DFT results

When Sc<sub>6</sub>Co<sub>5</sub>Rh (Cmmm, No. 65) is calculated with r²SCAN, the cell volume per atom is 15.7 Å3/atom.

When Y2UAs3 (I4/mmm) is calculated with r²SCAN, the cell volume per atom is 24.9 Å3/atom.

We ran r²SCAN on Ca<sub>2</sub>Pt<sub>3</sub>Al<sub>5</sub> (Cmc2<sub>1</sub>, No. 36) and found that its cell volume per atom is 18.2 Å3/atom.

We ran r2SCAN+rVV10 on GaScAg2Se4 (I-4) and found that its cell volume per atom is 25.8 Å3/atom.

When Sc<sub>3</sub>ZrO (P4/mmm, No. 123) is calculated with r²SCAN, the cell volume per atom is 18.9 Å3/atom.

When BaTeO3 (P21) is calculated with r²SCAN, the cell volume per atom is 23.4 Å3/atom. Experimentally, BaTeO3 (P21/m) has a volume of 18.76 Å³/atom (diffraction).

When CaPtO<sub>3</sub> (Pnma, No. 62) is calculated with r²SCAN, the cell volume per atom is 11.6 Å3/atom. Experiment gives CaPtO3 (Cmcm) a volume of 11.40 Å³/atom (diffraction).

We ran r²SCAN on NaGaH<sub>3</sub> (P2<sub>1</sub>/c, No. 14) and found that its cell volume per atom is 14.2 Å3/atom.

We ran r²SCAN on Rb(HF)(H2PO4) (Pna21, orthorhombic) and found that its cell volume per atom is 12.5 Å3/atom. When it is measured, the volume is 12.49 Å³/atom (diffraction).

When FeTi<sub>6</sub>N<sub>4</sub> (Cmcm, No. 63) is calculated with r²SCAN, the cell volume per atom is 10.8 Å3/atom.

When Na<sub>3</sub>AmTa<sub>4</sub>O<sub>12</sub> (Amm2, No. 38) is calculated with r²SCAN, the cell volume per atom is 12.2 Å3/atom.

We ran r2SCAN+rVV10 on Sr<sub>8</sub>Ge<sub>3</sub>N<sub>4</sub> (Cc, No. 9) and found that its cell volume per atom is 25.2 Å3/atom.

When Sc<sub>6</sub>Sb<sub>2</sub>As<sub>3</sub>Te (C2/m, No. 12) is calculated with r²SCAN, the cell volume per atom is 22.9 Å3/atom.

When Ag<sub>4</sub>Cu<sub>2</sub>F<sub>9</sub> (C2/c, No. 15) is calculated with r²SCAN, the cell volume per atom is 14.0 Å3/atom.

We ran r2SCAN+rVV10 on PbCdGe<sub>2</sub>Cl<sub>8</sub> (P-1, No. 2) and found that its cell volume per atom is 27.5 Å3/atom.

When Cs<sub>2</sub>CuCrS<sub>4</sub> (C2/c, No. 15) is calculated with r2SCAN+rVV10, the cell volume per atom is 27.6 Å3/atom.

We ran r²SCAN on KBeGaAs2 (C2/m) and found that its cell volume per atom is 23.4 Å3/atom.

We ran r2SCAN+rVV10 on ordered YAgTe<sub>1.5</sub>S<sub>0.5</sub> (Cm, No. 8) and found that its cell volume per atom is 27.2 Å3/atom.

When C20H16 (P-1) is calculated with r2SCAN+rVV10, the cell volume per atom is 8.9 Å3/atom. Measurements on C20H16 (P-1) find a volume of 9.36 Å³/atom (143 K, diffraction).

When SrCuZn<sub>2</sub> (R3m, No. 160) is calculated with r²SCAN, the cell volume per atom is 21.6 Å3/atom.

We ran r²SCAN on TaCrNi<sub>6</sub> (Pmm2, No. 25) and found that its cell volume per atom is 11.5 Å3/atom.

We ran r2SCAN+rVV10 on Ba<sub>2</sub>OS (Cmc2<sub>1</sub>, No. 36) and found that its cell volume per atom is 29.7 Å3/atom.

We ran r2SCAN+rVV10 on C2H5ClZn (Pbca) and found that its cell volume per atom is 10.7 Å3/atom. Experimentally, it has a volume of 11.48 Å³/atom (140 K, diffraction).

We ran r²SCAN on Zr<sub>3</sub>Ir<sub>2</sub>CuZnAl<sub>2</sub> (Amm2, No. 38) and found that its cell volume per atom is 16.9 Å3/atom.

We ran r2SCAN+rVV10 on KNaSe<sub>3</sub> (Cmc2<sub>1</sub>, No. 36) and found that its cell volume per atom is 27.1 Å3/atom.

When La<sub>2</sub>Ir<sub>3</sub>CuAs<sub>4</sub> (P-4m2, No. 115) is calculated with r²SCAN, the cell volume per atom is 18.8 Å3/atom.

We ran r²SCAN on AgZn6Al (P4/mmm) and found that its cell volume per atom is 14.8 Å3/atom.

When Tl<sub>6</sub>MoO<sub>12</sub> (R-3, No. 148) is calculated with r²SCAN, the cell volume per atom is 13.6 Å3/atom.

We ran r²SCAN on Y7Co2Se2 (Imm2) and found that its cell volume per atom is 24.9 Å3/atom.

When W2SiP (P4mm) is calculated with r²SCAN, the cell volume per atom is 13.9 Å3/atom.

We ran r2SCAN+U on GaV<sub>2</sub>O<sub>4</sub> (I4<sub>1</sub>/amd, No. 141) and found that its cell volume per atom is 10.5 Å3/atom.

We ran r²SCAN on ScWTcOs (F-43m, No. 216) and found that its cell volume per atom is 15.6 Å3/atom.